Computed values

compound & space group & case & theory & result & lab value \\
\hline
rhombohedral SnSi$_{3}$O$_{8}$ & R3m & - & DFT-PBEsol & formation energy -2.41 eV/atom & - \\
rhombohedral MgHg & R$\bar{3}$m & - & DFT-PBEsol & computed band gap 0.00 eV & MgHg (B2, CsCl type, Pm-3m): band gap = 0 eV (a metal, no gap) \\
YScAl4N6 & Cm & -1.5% biaxial strain in the (001) plane & DFT (r2SCAN) & maximum first-shell bond length around scandium 2.303 Å; strain perpendicular to the (001) plane 3.261 % & - \\
cubic Tb$_{3}$Al & Pm$\bar{3}$m & +2% uniaxial strain along [111], other dimensions held & DFT-PBE & average nearest-neighbor distance 3.351 Å; minimum first-shell distance around Al 3.351 Å; maximum first-shell bond length around aluminum 3.396 Å & - \\
FePtPd & Imm2 & - & DFT-PBE & density of states N(E) averaged over approximately E$_{F}$ ± 0.2 eV 0.701 states/eV per atom; ⟨v$_{F}$⟩ 4.174 10⁵ m/s; spin polarisation of the electronic states near the Fermi level -38.16 %; maximum local spin moment 3.068 Bohr magnetons & - \\
pyrochlore Cd$_{2}$Ta$_{2}$O$_{7}$ & - & - & MACE-MPA-0 (machine-learned potential) & V/N 13.3 Å³ per atom & volume = 12.71 Å³/atom (diffraction) \\
Ti$_{3}$C$_{2}$Ge MAX phase & - & -0.8% biaxial strain in the (0001) plane & PET-OMAD-S (machine-learned potential) & strain energy E$_{s}$ 1.799 meV atom⁻¹; mean biaxial stress (tension positive) -3.041 GPa & - \\
rhombohedral Bi$_{2}$S$_{3}$ & R$\bar{3}$m & -1% uniaxial strain along [11-20] & r²SCAN+D3(BJ) & computed min. direct gap 0.832 eV & Bi2S3 (Pnma): smallest direct gap = 1.7 eV (electrodeposited film) \\